DFT (r2SCAN) predicts that cubic InCuPdHf (F-43m) (+4.5% equibiaxial strain in (110), other strain components zero) (remark: without LO-TO splitting) has a top optical phonon of 142 cm⁻¹.

N12 gives monoclinic Cd4S3Te (Cm) (uniaxially strained by -1% along [100]) an energy relative to the unstrained cell of 0.528 meV/atom and a uniaxial stress, positive in tension of -0.491 GPa.

DFT (r2SCAN) gives trigonal Mg2BaSb2 (P-3m1) a mean lattice thermal conductivity at 300 K of 7.076 W/(m K), a lattice thermal conductivity across the c axis at 300 K of 7.281 W/(m K), a lattice thermal conductivity along the c axis at 300 K of 6.667 W/(m K) and a mean lattice thermal conductivity at 300 K with a single isotope of each element of 7.220 W/(m K).

DFT (PBEsol) gives PdF4 (Fdd2) (+2.4% biaxial strain in the (001) plane, other dimensions held) (remark: doubtful) a mean electronic relative permittivity of 5.098 and a long-wavelength refractive index (mean over directions) of 2.258.

HSE12 predicts that hexagonal CaMg2BN3 (P63/mmc) has a lowest optical phonon at the zone centre (negative if imaginary) of 48.81 cm⁻¹.

hybrid DFT (HSE06) predicts that kesterite ZnCu2GeTe4 has a volume of 27.5 Å³ per atom.

hybrid DFT (HSE06) predicts that L21 Ni2MgSb has a volume of 14.2 Å³ per atom. As measured, Ni2MgSb (Fm-3m) has a volume of 13.84 Å³/atom (diffraction).

DFT (PBEsol) gives Heusler YAu2In (Fm-3m) a lowest optical phonon at the zone centre (negative if imaginary) of 69.25 cm⁻¹.

DFT (PBEsol) gives monoclinic ZnAg2GeS4 (Pc) (at the lattice parameters of Ag2ZnSiS4) (remark: doubtful) a static permittivity of 9.8.

DFT (r2SCAN) gives tetragonal In4PN2Sb (P-4m2) an energy of formation of 0.06 eV per atom.

DFT-LDA predicts that Hf2PtSi2 (Immm) has an energy of formation of -1.01 eV per atom.

hybrid DFT (HSE06) predicts that cubic Li3PO4 (P-43m) has a calculated smallest direct gap of 7.355 eV. In the lab, Li3PO4 (Pnma) shows an optical gap of 8.37 eV (single crystal, 78 K, optical absorption edge at K = 100 cm-1).

hybrid DFT (HSE06) predicts that cubic InCuAuZr (F-43m) (at the lattice parameters of ZrIrCuIn) has a calculated band gap of 0.00 eV.

SevenNet-l3i5 (machine-learned potential) predicts that orthorhombic VTa2Ge6 (C222) has a lowest optical phonon at the zone centre (negative if imaginary) of 82.82 cm⁻¹.

PET-OMat-S (machine-learned potential) predicts that monoclinic AlZrHf (Pm) has a highest zone-centre vibration of the computed cell of 303.4 cm⁻¹ and an energy of mixing from Zr2Al and Hf2Al in the P-62m structure of 11.34 meV/atom.

HISS predicts that monoclinic VZrSe4 (C2/m) has a largest spin moment on one atom of 1.837 μB.